vdW-DF-C09 run on 2H-SnS₂ finished: shear modulus (Hill average) = 26.23 GPa, Young's modulus (Hill average) = 64.94 GPa, elastic constant C11 = 129.1 GPa, elastic constant C12 = 34.28 GPa, elastic constant C13 = 19.81 GPa
r²SCAN run on GaAs finished: shear modulus (Hill average) = 46.14 GPa, Young's modulus (Hill average) = 114.2 GPa, elastic constant C11 = 116.1 GPa, elastic constant C12 = 50.93 GPa, elastic constant C44 = 58.25 GPa [lab value: shear modulus 46.6 GPa, Young's modulus 117 GPa, C11 118.8 GPa (single crystal, 293 K, ultrasonic), C12 56.6 GPa (zincblende), C44 59.44 GPa (β-ZnS type, single crystal, 298 K)]
GFN1-xTB (tight binding) run on CSi3 (P3m1) finished: shear modulus (Hill average) = 62.65 GPa, Young's modulus (Hill average) = 159.1 GPa, elastic constant C11 = 189.8 GPa, elastic constant C12 = 60.32 GPa, elastic constant C13 = 67.98 GPa, elastic constant C33 = 281.0 GPa
LDA run on tr6-CaGe₂ finished: shear modulus (Hill average) = 37.50 GPa, Young's modulus (Hill average) = 92.50 GPa, elastic constant C11 = 112.8 GPa, elastic constant C12 = 38.55 GPa, elastic constant C13 = 33.27 GPa, elastic constant C33 = 88.69 GPa
SevenNet-l3i5 (machine-learned potential) run on Cu2Mn2AsP (P4mm) (remark: not the ground state) finished: shear modulus (Hill average) = 43.82 GPa, Young's modulus (Hill average) = 112.1 GPa, elastic constant C11 = 139.2 GPa, elastic constant C12 = 80.37 GPa, elastic constant C13 = 36.27 GPa, elastic constant C33 = 176.4 GPa
GGA-PBEsol run on ZnCdGaIn3O8 (R3m) finished: shear modulus (Hill average) = 53.38 GPa, Young's modulus (Hill average) = 143.1 GPa, elastic constant C11 = 231.9 GPa, elastic constant C12 = 119.0 GPa, elastic constant C13 = 101.6 GPa
PET-OMat-S (machine-learned potential) run on NiAl (P4/mmm), on the lattice of TiAl finished: shear modulus (Hill average) = 21.86 GPa, Young's modulus (Hill average) = 54.31 GPa, elastic constant C11 = 126.6 GPa, elastic constant C12 = 2.16 GPa, elastic constant C13 = 3.68 GPa, elastic constant C33 = 61.02 GPa [lab value: unstrained NiAl (B2, Pm-3m): shear modulus 71.5 GPa (298 K); unstrained NiAl (Pm-3m): Young's modulus 188 GPa (polycrystal, 298 K)]
PET-OMat-S (machine-learned potential) run on Cd2SeTe (P-4m2) finished: shear modulus (Hill average) = 14.18 GPa, Young's modulus (Hill average) = 38.00 GPa, energy relative to the P3m1 structure = -4.15 meV/atom
PBE+D3(BJ) run on ZrPtSe₄ (P2/m, no. 10) (remark: doubtful) finished: shear modulus (Hill average) = 23.13 GPa, Young's modulus (Hill average) = 58.45 GPa, Poisson's ratio (Hill average) = 0.264
LDA run on ZnSnN₂ (R3̄m, no. 166), on the lattice of ZnGeN2 finished: shear modulus (Hill average) = 165.0 GPa, Young's modulus (Hill average) = 432.4 GPa, elastic constant C11 = 676.8 GPa, elastic constant C12 = 278.9 GPa, elastic constant C13 = 230.5 GPa
PET-OMat-S (machine-learned potential) run on rock-salt BaTe (Fm-3m) finished: shear modulus (Hill average) = 16.00 GPa, Young's modulus (Hill average) = 40.33 GPa, elastic constant C11 = 65.51 GPa, elastic constant C12 = 9.31 GPa, elastic constant C44 = 10.77 GPa, Poisson's ratio (Hill average) = 0.260
GGA-PBEsol run on LiNa2CuTe2 (P-6m2) finished: shear modulus (Hill average) = 17.70 GPa, Young's modulus (Hill average) = 44.16 GPa, elastic constant C11 = 84.62 GPa, elastic constant C12 = 32.12 GPa, elastic constant C13 = 14.36 GPa
PET-OMAD-S (machine-learned potential) run on Hg₄SeTe₃ (P3m1, no. 156) finished: shear modulus (Hill average) = 12.08 GPa, Young's modulus (Hill average) = 33.08 GPa, elastic constant C11 = 59.74 GPa, elastic constant C12 = 40.03 GPa, elastic constant C13 = 25.75 GPa, elastic constant C33 = 75.90 GPa
PET-OMat-S (machine-learned potential) run on Ge₅S₂Se₃ (R3̄m, no. 166) finished: shear modulus (Hill average) = 32.84 GPa, Young's modulus (Hill average) = 82.35 GPa, elastic constant C11 = 97.95 GPa, elastic constant C12 = 31.13 GPa, elastic constant C13 = 40.58 GPa, elastic constant C33 = 81.42 GPa
PET-MAD-S 1.6 (machine-learned potential) run on trigonal Se finished: shear modulus (Hill average) = 4.65 GPa, Young's modulus (Hill average) = 11.61 GPa, elastic constant C11 = 6.41 GPa, elastic constant C12 = 2.09 GPa, elastic constant C13 = 6.34 GPa, elastic constant C33 = 59.43 GPa [lab value: shear modulus 6.46 GPa (gray), Young's modulus 23.4 GPa (hexagonal, isotropic average from single-crystal elastic constants, ultrasonics), C11 18.6 GPa (trigonal, single crystal, 298 K), C12 7.1 GPa (hexagonal, single crystal, 300 K), C13 26.2 GPa (hexagonal, single crystal, 300 K), C33 76.1 GPa (trigonal, single crystal, 298 K)]
PET-OMat-S (machine-learned potential) run on AuAgSn₈ (C222, no. 21) finished: shear modulus (Hill average) = 7.58 GPa, Young's modulus (Hill average) = 21.63 GPa